Simulation summary

| crystal | space group | system | functional | volume [Å³/atom] | expt. |
|---|---|---|---|---|---|
| cubic Y3MgN | Pm-3m | - | DFT (PBEsol) | 22.4 | - |
| tetragonal Ir2TaTi5 | P-4m2 | - | DFT (PBEsol) | 15.4 | - |
| hexagonal GaPdSc | P-6m2 | - | HSE06 hybrid DFT | 17.4 | - |
| tetragonal Ir2RuW | P4/mmm | - | DFT-LDA | 13.9 | - |
| Au3In2Sn | R32 | - | HSEsol+SOC | 21.7 | - |
| tetragonal Ga2ZnCuSr | I-4m2 | - | r2SCAN meta-GGA | 19.5 | - |
| orthorhombic GaCd2AgTe4 | Pmn2_1 | - | SG4 | 32.0 | - |
| cubic PbCo2Sc | Fm-3m | - | r2SCAN meta-GGA | 15.6 | - |
| monoclinic magnesium pyrovanadate | C2/m | - | SCAN+rVV10 | 11.9 | Mg2V2O7 (P-1): volume 12.13 Å³/atom (diffraction) |
| orthorhombic bismuth niobate | Cmc2_1 | - | HSE06 hybrid DFT | 14.0 | BiNbO4 (P-1): volume 13.55 Å³/atom (diffraction) |
| tetragonal RhHf2Mg | P4mm | at p = 6 GPa | DFT-LDA | 17.2 | - |
| rhombohedral Ga3RuCaLi | R3m | under biaxial strain of +0.75% in the (0001) plane | r2SCAN+SOC | 17.7 | - |
| In2GaN3 | P-3m1 | -1.5% uniaxial strain along [0001] | PET-OMat-S+D3(BJ) (machine-learned potential) | 11.6 | - |
| tetragonal AgZnSb | P4/nmm | - | r2SCAN meta-GGA | 20.5 | - |
| tetragonal GaZr2Sb3 | P-4m2 | - | SCAN | 22.2 | - |
| orthorhombic Ni2Cu2PdSc | Imm2 | - | SCAN+rVV10 | 12.7 | - |
| rhombohedral RhLuH6 | R-3m | - | SevenNet-0 (machine-learned potential) | 8.6 | - |
| tetragonal Ni2PdMn | P4/mmm | - | DFT-LDA | 11.5 | - |
| orthorhombic ZrSe | Cmcm | - | r2SCAN-L | 20.1 | - |
| monoclinic ordered Si0.5Ge2.5P4 | Cc | - | PET-MAD-S 1.6 (machine-learned potential) | 22.0 | - |
| Ca2Zn4B4ON | Cmmm | - | HSE06 hybrid DFT | 12.4 | - |
| rhombohedral Au3RbSi | R3m | - | SG4 | 22.6 | - |
| tetragonal Al2B3N5 | I-4m2 | at p = 2 GPa | PET-MAD-S 1.6 (machine-learned potential) | 7.5 | - |
| Ni2Cu2Al | I4/mmm | -2% biaxial strain in the (001) plane | EAM (force field) | 12.7 | - |
| tetragonal RuCr4 | I4/m | under biaxial strain of +2% in the (001) plane | HSE06 hybrid DFT | 12.0 | - |
| Zn4InGaO7 | P63/mmc | +3% uniaxial strain along [1-100] | DFT (PBEsol) | 11.9 | - |
| monoclinic ThLaN2I | P2_1/m | at p = 3 GPa | DFT (PBEsol) | 23.6 | - |
| AlB2-type ZrB2 | P6/mmm | -1% biaxial strain in the (10-10) plane | r2SCAN meta-GGA | 10.1 | unstrained ZrB2 (P6/mmm): volume 10.18 Å³/atom (diffraction) |
| tetragonal Hg2Cd2MgSe5 | I-4m2 | ε_[110] = -1.2%, uniaxial | DFT (PBEsol) | 27.9 | - |
| monoclinic ZnNb2Cl6 | C2/m | - | HSE06+D3(BJ) | 19.7 | - |
| orthorhombic Al3Ni5 | Cmmm | under biaxial strain of +2% in the (100) plane | DFT-LDA | 11.1 | - |
| orthorhombic WIrO5 | Amm2 | - | HSE06 hybrid DFT | 12.8 | - |